layered LiCoO2 (R-3m) (+4.5% uniaxial strain along [0001]) was studied in r²SCANh, where its calculated band gap equals 3.30 eV. cubic perovskite lead zirconium oxide was studied in PW91, where its calculated band gap equals 2.29 eV. CdHgO2 (P4/mmm) (+2.25% uniaxial strain parallel to [100]) was studied in r²SCAN+SOC, where its calculated band gap equals 0.00 eV. Na2TaNbO6 (R3) ([0001] axis strained by +1%, remaining dimensions unchanged) was studied in DFT-PBEsol, where its calculated band gap equals 2.59 eV. CsPbI2Br (Pmmm) (starting symmetry: Pmmm) was studied in DFT-r2SCAN, where its calculated band gap equals 2.52 eV. Within DFT-r2SCAN, B1 cesium iodide (-1.5% equibiaxial strain in (001)) is found to have a calculated band gap of 4.51 eV. In the lab, unstrained CsI (phase not stated) shows a band gap of 6.2 eV (Tl-activated, approximate). Within DFT (LDA), B5P3As2 (R3m) is found to have a calculated band gap of 1.01 eV. Within DFT-r2SCAN, SrSi6N8 (Imm2) (-1.5% uniaxial strain parallel to [001]) is found to have a calculated band gap of 3.78 eV. In the lab, unstrained SrSi6N8 (Imm2) shows a band gap of 3.6 eV (powder, diffuse reflectance edge). A sheet of CaCdCl4 (+3% uniaxial strain in its plane, at right angles to a shortest lattice vector) was studied in DFT-HSE06, where its calculated band gap equals 5.42 eV. Within DFT-PBE, silver chromium disulfide (C2/m) is found to have a calculated band gap of 0.45 eV. Within rVV10, TlGaSSe (P-6m2) (+3% uniaxial strain parallel to [11-20]) is found to have a calculated band gap of 0.00 eV. Within DFT-PBEsol, bismuth monotelluride (Fm-3m) (+1.5% equibiaxial strain in (110)) is found to have a calculated band gap of 0.00 eV. ZrPtGe2 (Pmn21) (+1.5% [010]/[100] shear strain) was studied in DFT-PBE, where its calculated band gap equals 0.00 eV. Within DFT-PBE, TaV2NbSi4 (Pmmm) is found to have a calculated band gap of 0.00 eV. Within DFT-PBE, Ru5GeSi4 (R-3m) (+2.4% [1-100]/[11-20] shear strain) is found to have a calculated band gap of 0.00 eV. Within HSEsol, SnGeTi2O8 (P3) (pressurized to 1.5 GPa) is found to have a calculated band gap of 5.39 eV. gamma-TiCu (P4/nmm) (pressurized to 6 GPa) was studied in DFT-r2SCAN, where its calculated band gap equals 0.00 eV. ilmenite-type lithium metaarsenate (-1.6% equibiaxial strain in (0001)) was studied in DFT-PBEsol, where its calculated band gap equals 4.02 eV. CdHgZn2S4 (P3m1) was studied in optB88-vdW, where its calculated band gap equals 0.63 eV. CsHgSe (Cmcm) was studied in TPSS, where its calculated band gap equals 0.00 eV. Within DFT-r2SCAN, tantalum ditelluride (Pnma) is found to have a calculated band gap of 0.00 eV. When TaTe2 (C2/m) is measured, the band gap is 0 eV (metallic, no gap). zincblende magnesium sulphide was studied in DFT-PBE, where its calculated band gap equals 3.50 eV. An ultrathin sheet of cadmium(II) bromide (-0.75% equibiaxial in-plane strain) was studied in DFT-HSE06, where its calculated band gap equals 4.23 eV. Within HSE06@PBE, ZnSnO3 (R32) (started as R32) is found to have a calculated band gap of 3.00 eV. In experiments on ZnSnO3 (R-3), the band gap is 3.7 eV (powder, optical absorption). Fe2Co3Ni3 (P4mm) (under biaxial strain of +3% in the (001) plane, other dimensions fixed) was studied in DFT-PBEsol, where its calculated band gap equals 0.00 eV. Within RPBE, LaAgSeTe (R3m) is found to have a calculated band gap of 1.59 eV. Within DFT-HSE06, Ge3Si (P63mc) is found to have a calculated band gap of 0.81 eV. Zn2SSe (Ima2) was studied in DFT-HSE06, where its calculated band gap equals 2.57 eV. Within DFT-r2SCAN, Pb3Se2Te (P-3m1) (+0.75% equibiaxial strain in (0001)) is found to have a calculated band gap of 0.77 eV. InF3 (R-3c) (at 8 GPa) was studied in PBE0@PBE, where its calculated band gap equals 7.31 eV. Measurements on InF3 (R-3c) at ambient pressure find a band gap of 8.2 eV. Within DFT-PBEsol, MnFeNi2 (Imm2) (+1.5% biaxial strain in the (001) plane) is found to have a calculated band gap of 0.00 eV. Within HSE06@PBE, LaYAl2O6 (R32) is found to have a calculated band gap of 6.70 eV.